First-principles data

r2SCAN gives rhombohedral lanthanum aluminate (+1.6% biaxial strain in the (10-10) plane) an average volume per atom of 11.1 Å³ per atom. As measured, unstrained LaAlO3 (R-3c) has a volume of 10.85 Å³/atom (diffraction).

HISS predicts that In$_3$V$_2$Nb [No. 12] has an average volume per atom of 17.9 Å³ per atom.

HSE06 gives VCsSSe$_2$ [No. 2] an average volume per atom of 30.8 Å³ per atom.

PET-MAD-S 1.6 (machine-learned potential) predicts that CaCs$_2$I$_4$ [No. 139] (+1.6% biaxial strain in the (001) plane) has an average volume per atom of 53.1 Å³ per atom.

r2SCAN gives Cd4PbS5 [R3m] an average volume per atom of 27.1 Å³ per atom.

AM05 gives NbSr$_2$O$_4$ [No. 139] an average volume per atom of 14.7 Å³ per atom.

AM05 gives BaTe (barium telluride) [No. 160] an average volume per atom of 42.7 Å³ per atom. When BaTe (Fm-3m) is measured, the volume is 42.62 Å³/atom (diffraction).

r2SCAN gives Ga$_2$B$_2$AsBi$_3$ [No. 5] an average volume per atom of 23.6 Å³ per atom.

r2SCAN+SOC predicts that SnInI$_2$Br [No. 8] has an average volume per atom of 40.7 Å³ per atom.

r2SCAN+D3(BJ)-ATM gives CrB-type yttrium monosilicide [No. 63] (-0.8% uniaxial strain along [100]) an average volume per atom of 21.4 Å³ per atom.

PET-OMAD-S (machine-learned potential) predicts that Rh$_6$Os$_3$Nb$_2$Ta [No. 12] has an average volume per atom of 14.3 Å³ per atom.

rVV10 predicts that TaSn3S5Te3 [Pm] has an average volume per atom of 27.6 Å³ per atom.

PBEsol predicts that In$_2$PdPtTi$_2$ [No. 187] has an average volume per atom of 16.9 Å³ per atom.

LDA gives Co2GaGe [Fm-3m] an average volume per atom of 11.4 Å³ per atom.

r2SCAN predicts that FrAgCu2Se2 [C2/m, no. 12] has an average volume per atom of 32.2 Å³ per atom.

r2SCAN gives Ir$_2$MoTiY [No. 119] an average volume per atom of 19.2 Å³ per atom.

HSE06 gives GaCu$_2$Mg [No. 123] an average volume per atom of 14.4 Å³ per atom.

PET-OMat-S (machine-learned potential) gives PtCaGeSi$_2$ [No. 107] an average volume per atom of 18.8 Å³ per atom.

r2SCAN predicts that triclinic CaGe$_2$O$_5$ (-1% biaxial strain in the (100) plane) has an average volume per atom of 11.2 Å³ per atom. When unstrained CaGe2O5 (P-1) is measured, the volume is 11.35 Å³/atom (diffraction).

HSE06 predicts that ordered Sc$_{0.4}$Ga$_{0.2}$Al$_{0.4}$N [No. 160] has an average volume per atom of 9.7 Å³ per atom.

r2SCAN gives ordered In$_{0.8}$Al$_{0.2}$P [No. 44] an average volume per atom of 24.6 Å³ per atom.

r2SCAN predicts that Ag$_3$PS$_4$ (silver thiophosphate) [No. 31] (+0.5% biaxial strain in the (100) plane) has an average volume per atom of 21.6 Å³ per atom. Measurements on unstrained Ag3PS4 (Pmn21) find a volume of 21.32 Å³/atom (diffraction).

LDA gives XeF$_2$ (xenon difluoride) [No. 139] (at 6 GPa) an average volume per atom of 15.6 Å³ per atom.

r2SCAN predicts that CdAg$_2$GeSeTe$_3$ [No. 8] has an average volume per atom of 30.7 Å³ per atom.

PBEsol+D3 gives AlN (aluminum nitride) [No. 225] an average volume per atom of 8.2 Å³ per atom. When AlN (P63mc) is measured, the volume is 10.43 Å³/atom (diffraction).

PBEsol gives VTaGe4 [C2/m] (at 20 GPa) an average volume per atom of 13.6 Å³ per atom.

MACE-MPA-0 (machine-learned potential) gives Cu$_2$LuLaO$_2$Te$_2$ [No. 99] an average volume per atom of 19.6 Å³ per atom.

r2SCAN gives ordered MgS$_{0.5}$Se$_{0.5}$ [No. 115] (-2.4% uniaxial strain along [001]) an average volume per atom of 24.2 Å³ per atom.

PET-OMAD-S (machine-learned potential) gives CsAgH4N2 [Pm] an average volume per atom of 13.1 Å³ per atom.

PBEsol gives Zr2N2O [I4/mmm] (+1.6% biaxial strain in the (001) plane) an average volume per atom of 17.8 Å³ per atom.

PBEsol predicts that Cu$_3$La$_4$Ge [No. 25] has an average volume per atom of 24.1 Å³ per atom.

optB88-vdW predicts that In$_2$S$_3$ (indium sulfide) [No. 12] has an average volume per atom of 23.9 Å³ per atom. Experimentally, In2S3 (R-3c) has a volume of 21.83 Å³/atom (diffraction).